First-principles data

1. Y$_3$Ga$_5$O$_{12}$ garnet: B3LYP volume 12 Å3/atom [lab value: volume 11.55 Å³/atom (diffraction)]
2. calcite-type vanadium borate in R$\bar{3}$c: MS2 volume 9 Å3/atom [lab value: volume 8.64 Å³/atom (diffraction)]